{"compound": "La4BiSbO4", "space_group": "Cmmm", "method": "HSE06 hybrid DFT", "V/N [Å^3/atom]": 23.2}
{"compound": "zinc-blende cadmium telluride", "space_group": "F-43m", "system": "biaxially strained by +1% in the (110) plane", "method": "DFT (PBEsol)", "remark": "without LO-TO splitting", "highest Γ-point phonon frequency [1/cm]": 139, "observed": "unstrained CdTe (F-43m): highest zone-centre phonon 141 cm⁻¹ (Raman scattering)"}